First-principles data

Q: What does revPBE give for N8 Sc7 Y1 in P2/m (-3% biaxial strain in the (001) plane)?
A: The cell volume per atom is 12 A^3/atom.

Task: estimate the GGA-PBEsol result for ordered In0.5Ga0.5N in Pmc21 (+1.5% uniaxial strain along [010]).
Answer: cell volume per atom 13 A^3/atom

Task: estimate the GGA-PBEsol result for Hf2Zr2CN3 in R3m (+1% uniaxial strain along [0001]).
Answer: cell volume per atom 12 A^3/atom

Q: What does DFT-LDA give for O2 Pb1 Se1 Zr1 in P4mm?
A: The cell volume per atom is 19 A^3/atom.

Task: estimate the rev-vdW-DF2 result for magnesium monoxide (MgO) in P4/mmm.
Answer: cell volume per atom 16 A^3/atom
When MgO (Fm-3m) is measured, the volume is 9.34 Å³/atom (diffraction).

Q: What does SevenNet-0 (machine-learned potential) give for ScAl4BN6 in P3m1?
A: The cell volume per atom is 10 A^3/atom.

Q: What does r2SCAN meta-GGA give for Co2 O4 Pt1 in Imma (remark: not the ground state)?
A: The cell volume per atom is 11 A^3/atom.

Task: estimate the SevenNet-0 (machine-learned potential) result for Cr1 Na1 S4 Te1 in P2/m (-4.5% uniaxial strain along [010]).
Answer: cell volume per atom 23 A^3/atom

Task: estimate the MACE-MPA-0 (machine-learned potential) result for Hf1 S6 Zr2 in P-3m1.
Answer: cell volume per atom 18 A^3/atom

Q: What does GGA-PBEsol give for C15 TaV2 in Fd-3m?
A: The cell volume per atom is 15 A^3/atom.
As measured, it has a volume of 15.29 Å³/atom (diffraction).

Task: estimate the GGA-PBE result for MoPdSi in F-43m.
Answer: cell volume per atom 17 A^3/atom

Q: What does GGA-PBEsol give for zirconium orthogermanate (ZrGeO4) in Cmmm (at 4.5 GPa)?
A: The cell volume per atom is 11 A^3/atom.
In experiments on ZrGeO4 (I41/a) at ambient pressure, the volume is 10.41 Å³/atom (diffraction).